Computed values

rock salt indium(III) nitride (Fm-3m), at a pressure of 12 GPa by TPSS -> atomic volume 12 Å3/atom [lab value: InN (P63mc) at ambient pressure: volume 15.39 Å³/atom (diffraction)]
Ca$_2$TiMnO$_6$ (P4/mmm) by DFT-PBEsol (remark: not the ground state) -> maximum local spin moment 2.566 Bohr magnetons
BaMgSe2O7 (Ama2) by HSE06@PBE -> calculated E$_g$ 2.2 eV
cubic argentous oxide (Pn-3m) by DFT-PBE -> bulk modulus B$_0$ 70 GPa
ordered Cd$_{0.25}$Hg$_{0.25}$Zn$_{0.5}$S (P3m1) by DFT-r2SCAN -> CBM effective mass 0.13 m0
Mg$_2$AuCu$_3$ (R-3m) by DFT-PBE -> a-axis length 4.999 angstrom, unit cell dimension c 13.07 angstrom, density ρ 7.683 g/cc, ⟨d$_{NN}$⟩ 2.667 angstrom, shortest Au–neighbor distance in the first coordination shell 2.613 angstrom, distance from gold to the furthest atom in its first coordination sphere 2.944 angstrom
Er2CuAl3 (R-3m), +1.6% uniaxial strain along [0001] by DFT-PBEsol -> net magnetic moment μ 0.8 μB/atom
MoSSe, nanosheet by HSE06@PBE -> valence band maximum below the vacuum level 5.7 eV